Computed values

Formula  Symmetry  Functional  Result  lab value
Pb2Ta2Ca  No. 129  DFT (PBEsol)  density 11.08 g/cc; mean nearest-neighbour (NN) spacing 2.937 Å; length of lattice vector a 4.166 Å; unit-cell parameter c 14.10 Å; avg. 1NN shell distance (Ta site) 2.948 Å  -
Sn3Sc5  No. 193  DFT (PBE)  density 5.111 g/cc; mean nearest-neighbour (NN) spacing 2.935 Å; length of lattice vector a 8.455 Å; unit-cell parameter c 6.098 Å; ⟨d⟩ from the Sn site to its 11 NNs 3.155 Å  a = 8.35, c = 6.055 Å (diffraction)
NbTaLiKO6  No. 146  DFT (LDA)  density 5.821 g/cc; mean nearest-neighbour (NN) spacing 1.996 Å; length of lattice vector a 5.460 Å; unit-cell parameter c 13.78 Å; ⟨d⟩ from the K site to its 6 NNs 2.646 Å  -
ordered Ta0.5Nb0.5N  No. 44  DFT (LDA)  density 11.93 g/cc; mean nearest-neighbour (NN) spacing 2.196 Å; length of lattice vector a 2.874 Å; lattice parameter b 2.874 Å; unit-cell parameter c 10.18 Å; ⟨d⟩ from the N site to its 6 NNs 2.209 Å  -
Lu2Sc6CN  No. 225  DFT (PBE)  density 5.315 g/cc; mean nearest-neighbour (NN) spacing 2.501 Å; length of lattice vector a 9.310 Å; ⟨d⟩ from the Lu site to its 12 NNs 3.292 Å  -
AlLiTe2  No. 160  DFT (PBEsol)  density 4.131 g/cc; mean nearest-neighbour (NN) spacing 2.582 Å; length of lattice vector a 4.327 Å; unit-cell parameter c 21.50 Å; ⟨d⟩ from the Te site to its 4 NNs 2.670 Å  -
Ga5PAs4  R3m  DFT (PBE)  density 4.876 g/cc; mean nearest-neighbour (NN) spacing 2.454 Å; length of lattice vector a 4.030 Å; unit-cell parameter c 49.35 Å; ⟨d⟩ from the Ga site to its 4 NNs 2.468 Å  -
ZrTiSrBaO6  No. 216  DFT (PBEsol)  density 5.753 g/cc; mean nearest-neighbour (NN) spacing 2.157 Å; length of lattice vector a 8.098 Å; ⟨d⟩ from the Ti site to its 6 NNs 1.966 Å  -
ordered In0.5Al0.5N  No. 123  DFT (PBEsol)  density 6.580 g/cc; mean nearest-neighbour (NN) spacing 2.204 Å; length of lattice vector a 3.118 Å; unit-cell parameter c 4.409 Å; ⟨d⟩ from the In site to its 6 NNs 2.205 Å  -
Co2PdSi3  No. 99  DFT (LDA)  density 7.232 g/cc; mean nearest-neighbour (NN) spacing 2.309 Å; length of lattice vector a 3.105 Å; unit-cell parameter c 14.70 Å; ⟨d⟩ from the Co site to its 10 NNs 2.512 Å  -
PdPt2Ni2  Imm2  DFT (PBEsol)  density 15.35 g/cc; mean nearest-neighbour (NN) spacing 2.527 Å; length of lattice vector a 2.688 Å; lattice parameter b 3.723 Å; unit-cell parameter c 13.27 Å; ⟨d⟩ from the Pd site to its 12 NNs 2.672 Å  -
CaSrTi2O6  Amm2  DFT (PBEsol)  density 4.551 g/cc; mean nearest-neighbour (NN) spacing 2.005 Å; length of lattice vector a 7.705 Å; lattice parameter b 5.474 Å; unit-cell parameter c 5.527 Å; ⟨d⟩ from the Ca site to its 12 NNs 2.739 Å  -
W2SeTe3  P3m1  PBE+D3(BJ)  density 9.942 g/cc; mean nearest-neighbour (NN) spacing 2.664 Å; length of lattice vector a 3.442 Å; unit-cell parameter c 13.50 Å; ⟨d⟩ from the W site to its 6 NNs 2.678 Å  -
hexagonal CdSe  -  DFT (PBEsol)  density 5.671 g/cc; mean nearest-neighbour (NN) spacing 2.629 Å; length of lattice vector a 4.296 Å; unit-cell parameter c 7.013 Å; ⟨d⟩ from the Se site to its 4 NNs 2.630 Å  density 5.66 g/cm³, a = 4.3, c = 7.002 Å (wurtzite)
SrMgO2  R-3m  DFT (LDA)  density 4.766 g/cc; mean nearest-neighbour (NN) spacing 2.269 Å; length of lattice vector a 3.273 Å; unit-cell parameter c 16.21 Å; ⟨d⟩ from the Mg site to its 6 NNs 2.208 Å  -
Ni2LiNaO4  No. 10  DFT (PBE)  density 4.663 g/cc; mean nearest-neighbour (NN) spacing 2.007 Å; length of lattice vector a 5.169 Å; lattice parameter b 2.933 Å; unit-cell parameter c 5.231 Å; ∠(a, c) of the conventional cell 108.4 deg  -
ordered InSe0.75S0.25  No. 8  r2SCAN+D3(BJ)  density 5.253 g/cc; mean nearest-neighbour (NN) spacing 2.600 Å; length of lattice vector a 16.90 Å; lattice parameter b 3.985 Å; unit-cell parameter c 6.898 Å; ∠(a, c) of the conventional cell 97.77 deg  -
BaSrHfTiO6  P4/nmm  DFT (PBE)  density 6.658 g/cc; mean nearest-neighbour (NN) spacing 2.175 Å; length of lattice vector a 5.796 Å; unit-cell parameter c 8.127 Å  -
gamma-Si3N4  No. 227  DFT (PBEsol)  density 4.013 g/cc; mean nearest-neighbour (NN) spacing 1.806 Å; length of lattice vector a 7.744 Å; avg. 1NN shell distance (Si site) 1.854 Å  density 3.93 g/cm³ (γ, structural data), a = 7.738 Å (spinel-type high-pressure modification)
PbSnAg2I6  No. 83  DFT (PBE)  density 4.954 g/cc; mean nearest-neighbour (NN) spacing 3.179 Å; length of lattice vector a 8.560 Å; unit-cell parameter c 5.961 Å; ⟨d⟩ from the Ag site to its 4 NNs 3.523 Å  -
GaTa2  No. 194  DFT (PBE)  density 14.01 g/cc; mean nearest-neighbour (NN) spacing 2.701 Å; length of lattice vector a 4.640 Å; unit-cell parameter c 5.489 Å; avg. 1NN shell distance (Ta site) 2.928 Å  -
PtRb2F6  No. 164  DFT (PBE)  density 4.971 g/cc; mean nearest-neighbour (NN) spacing 2.213 Å; length of lattice vector a 6.092 Å; unit-cell parameter c 4.989 Å; ⟨d⟩ from the Rb site to its 12 NNs 3.091 Å  a = 5.96, c = 4.83 Å (trigonal)
Hg2BiBr  R-3m  DFT (PBE)  density 9.145 g/cc; mean nearest-neighbour (NN) spacing 3.108 Å; length of lattice vector a 4.439 Å; unit-cell parameter c 22.02 Å; ⟨d⟩ from the Bi site to its 6 NNs 3.061 Å  -
NiCo2Ta3Si3  No. 156  DFT (PBE)  density 9.758 g/cc; mean nearest-neighbour (NN) spacing 2.399 Å; length of lattice vector a 3.954 Å; unit-cell parameter c 10.10 Å; ⟨d⟩ from the Ta site to its 10 NNs 2.728 Å  -